Simulation summary

- Mo₄Ta₃V₂ (space group P3̄m1): MACE-MPA-0 (machine-learned potential) (remark: without LO-TO splitting) highest-frequency Γ mode without LO–TO splitting 226 cm⁻¹
- Ge₂Pd₂U (space group I4/mmm): DFT-PBEsol bulk modulus 144 GPa
- F₆MgV (space group I4/mmm): DFT (r2SCAN) mean density of states in a window of roughly ±0.4 eV centred on E_F 0.507 states/eV per atom, spin polarization ratio near the Fermi energy 100 %, maximum spin magnetic moment on a single atom 1.012 Bohr magnetons
- S₅Ta₂ (space group C2/c): GW (G0W0@HSE06) computed minimum vertical band gap 1.358 eV
- Ba₂HfOS₃ (space group Immm), +1% biaxial strain in the (001) plane: DFT-PBEsol average volume per atom 24.0 Å³ per atom
- Pd₃Sc₂Y (space group P4/mmm), -0.8% biaxial strain in the (001) plane: LAK mean density of states in a window of roughly ±0.2 eV centred on E_F 0.596 states/eV per atom
- CuGe₂MnSr (space group I4̄m2): DFT (LDA) (remark: without LO-TO splitting) highest-frequency Γ mode without LO–TO splitting 263 cm⁻¹
- P₄Se₃TeY₈ (space group Imm2), at 1 GPa: DFT (r2SCAN) mean density of states in a window of roughly ±0.4 eV centred on E_F 0.352 states/eV per atom
- LuMg₂O₆W (space group R3): SevenNet-0 (machine-learned potential) min. optical phonon freq. at Γ (imag. as negative) -318.2 cm⁻¹
- AlB₃N₄ (space group Cm): rev-vdW-DF2 bulk modulus 196 GPa
- Fe₂MnNi₈ (space group C2/m), +3.6% uniaxial strain along [100], other dimensions held: DFT-PBEsol mean nearest-neighbour (NN) spacing 2.457 Å, shortest bond length from Fe to its first coordination sphere 2.440 Å, largest Fe–ligand distance in the first coordination shell 2.582 Å
- Ge₂NpRh₂ (space group I4/mmm): DFT-PBEsol ΔH_f -0.48 eV/atom
- Al₃Ta₂Ti₂ (space group R3̄m): DFT (r2SCAN) ΔH_f -0.11 eV/atom
- Cu4GeSb3 (space group Pm-3m): GAM average volume per atom 20.3 Å³ per atom
- In₃IrPdTi₃ (space group P6̄): hybrid DFT (HSE06) (remark: doubtful: it includes the strain energy of another functional's geometry) ΔH_f -0.56 eV/atom
- L10 FeNi (space group P4/mmm), +2.25% shear strain between [100] and [001]: hybrid DFT (HSE06) computed VBM–CBM gap 0.00 eV
- CuV2O6 (space group P-1), +2% uniaxial strain along [001], other dimensions held: HISS net magnetization 0.11 μB per atom
- MnNbZn6 (space group P4/mmm): DFT (LDA) net magnetization 0.25 μB per atom
- Sb2InSn (space group Cmmm): DFT (LDA) average volume per atom 27.6 Å³ per atom
- BiFe₅Se₄ (space group Immm): DFT-PBEsol (remark: not the ground state; doubtful: it relaxed to a cell whose proportions differ from the given one's by over 8%) net magnetization 1.30 μB per atom
- triclinic Ag₂Mo₂O₇, -1% biaxial strain in the (100) plane: r²SCAN+rVV10 average volume per atom 13.0 Å³ per atom; vs experimental value: unstrained Ag2Mo2O7 (P-1): volume 13.37 Å³/atom (diffraction)
- Co₃Pt (space group P6̄m2): SevenNet-0 (machine-learned potential) average volume per atom 12.4 Å³ per atom
- AgF₃Li₂ (space group P3̄m1), at 6 GPa: hybrid DFT (HSE06) conduction-band effective mass 1.18 m₀
- Co₆PdPt (space group P4/mmm), +2.4% uniaxial strain along [110]: r²SCAN-L mean density of states in a window of roughly ±0.2 eV centred on E_F 1.008 states/eV per atom, spin polarization ratio near the Fermi energy -72.29 %, maximum spin magnetic moment on a single atom 1.857 Bohr magnetons
- GaIn₄Sb₅ (space group R3̄m): DFT (r2SCAN) lattice parameter a 4.271 Å, cell parameter along the c axis 51.81 Å, density ρ 6.925 g/cm3, mean nearest-neighbour (NN) spacing 2.987 Å
- AgAl₂CuTe₄ (space group I4̄): DFT (r2SCAN) computed minimum vertical band gap 1.568 eV
- GeOs₄P₃Sr₂ (space group Amm2): DFT (r2SCAN) average volume per atom 18.5 Å³ per atom
- Rh₃Zn₂ (space group R3̄m): revTPSS (remark: doubtful: it includes the strain energy of another functional's geometry) ΔH_f -0.09 eV/atom
- CuGaO₆Si₂ (space group R3), -1% biaxial strain in the (0001) plane: rSCAN computed VBM–CBM gap 0.76 eV
- epsilon carbide (CFe₃), -1.5% biaxial strain in the (0001) plane: DFT-PBEsol net magnetization 1.32 μB per atom; vs experimental value: unstrained CFe3 (cementite, Pnma): saturation moment per atom 1.2 μB (291 K, average per Fe atom at 18 C)
- Au₂In₂Sn (space group P3m1): DFT-PBEsol average volume per atom 23.8 Å³ per atom
- TiFeO3 (space group R-3m), on the lattice of TiRuO3: DFT (r2SCAN) mean density of states in a window of roughly ±0.2 eV centred on E_F 0.963 states/eV per atom, spin polarization ratio near the Fermi energy 52.75 %, maximum spin magnetic moment on a single atom 3.357 Bohr magnetons; vs experimental value: unstrained TiFeO3 (ilmenite, R-3): ordered moment 4 μB (for Fe)